Calculated properties

Task: estimate the DFT (LDA) result for orthorhombic Gd2GaSbO7 (Imma) (compare: mixture).
Answer: V0 (LDA) 11.91 Å3/atom, E_f (LDA) -2.865 eV per atom and maximum atomic moment m_max within the LDA 6.75 μ_B

Q: What does DFT (LDA) give for hexagonal strontium rhodium silicide (Sr2Rh12Si7) (P-6) (compare: mixture)?
A: The V0 (LDA) is 14.50 Å3/atom and the E_f (LDA) is -0.878 eV per atom.

Q: What does DFT (LDA) give for hexagonal intermetallic LaMgCu2 (P6_3/mmc) (compare: mixture)?
A: The V0 (LDA) is 19.32 Å3/atom and the E_f (LDA) is -0.129 eV per atom.

Q: What does DFT (LDA) give for tetragonal intermetallic ScAgSn2 (P4/mmm) (compare: mixture)?
A: The V0 (LDA) is 20.17 Å3/atom and the E_f (LDA) is -0.421 eV per atom.

Q: What does DFT (LDA) give for tetragonal intermetallic TmZnSn2 (P4/nmm) (compare: mixture) (remark: 4f levels left out)?
A: The V0 (LDA) is 21.07 Å3/atom and the E_f (LDA) is -0.479 eV per atom.

Q: What does DFT (LDA) give for SrCu2O2 (I41/amd) (compare: mixture)?
A: The V0 (LDA) is 13.70 Å3/atom and the E_f (LDA) is -1.579 eV per atom.

Task: estimate the DFT (LDA) result for rhombohedral ZnAlPS (R3m) (compare: mixture).
Answer: V0 (LDA) 19.29 Å3/atom and E_f (LDA) -0.732 eV per atom

Q: What does DFT (LDA) give for KLiSO4 (Pna21) (compare: mixture)?
A: The V0 (LDA) is 12.99 Å3/atom and the E_f (LDA) is -2.203 eV per atom.
Experiment gives KLiSO4 (P63) a volume of 14.12 Å³/atom (diffraction).

Task: estimate the DFT (LDA) result for C49 HfSi2 (Cmcm) (compare: mixture).
Answer: V0 (LDA) 15.51 Å3/atom and E_f (LDA) -0.670 eV per atom
Experimentally, it has a volume of 16.23 Å³/atom (diffraction).

Q: What does DFT (LDA) give for chalcopyrite MgGeAs2 (compare: mixture)?
A: The V0 (LDA) is 23.90 Å3/atom and the E_f (LDA) is -0.244 eV per atom.

Q: What does DFT (LDA) give for orthorhombic scandium germanide (ScGe2) (Cmcm) (compare: mixture)?
A: The V0 (LDA) is 17.24 Å3/atom and the E_f (LDA) is -0.680 eV per atom.

Q: What does DFT (LDA) give for orthorhombic magnesium niobium oxide (MgNb2O6) (Pbcn) (compare: mixture)?
A: The V0 (LDA) is 10.95 Å3/atom and the E_f (LDA) is -3.069 eV per atom.
In experiments on it, the volume is 11.31 Å³/atom (diffraction) and the formation enthalpy is -2576 kJ/mol, or -2.966 eV/atom (powder, DSC heat of reaction of MgO with Nb2O5).